compound & space group & case & functional & remark & result & experimental value \\
\hline
rock-salt HfC & - & neutral C vacancy (V_C), 32-atom cell & SCAN & - & DOS within ~0.4 eV of EF 0.166 states/eV per atom & - \\
trigonal SnZrHfSe6 & P312 & - & PBE+D3(BJ) & - & bulk modulus 32 GPa & - \\
monoclinic Be2Br3Cl & Cm & - & PBE+D3(BJ) & - & CBM effective mass 0.38 mₑ & - \\
cubic PbRb2Cl6 & Fm-3m & neutral Rb vacancy (V_Rb), 36-atom cell & WC & doubtful & total magnetic moment per cell 0.942 μ_B & - \\
In2SeS & R3m & sheet, 3 layers & DFT (LDA) & doubtful & reciprocal of the direction-averaged inverse hole effective mass 1.861 mₑ & - \\
4H-SiC & P63mc & - & DFT-PBEsol & - & theoretical band gap 2.11 eV & band gap = 3.23 eV (4H, 300 K) \\
rock-salt InN & Fm-3m & (001) surface, 11.8 Å film & DFT-PBE & - & specific surface energy 0.75 J/m² & - \\
(110)-oriented α-InCuSe2 surface & - & 4.2 Å film & DFT-PBE & - & ionization potential 5.26 eV & InCuSe2 (I-42d): ionisation energy = 5.65 eV (single crystal, (011) face, photoelectron spectroscopy) \\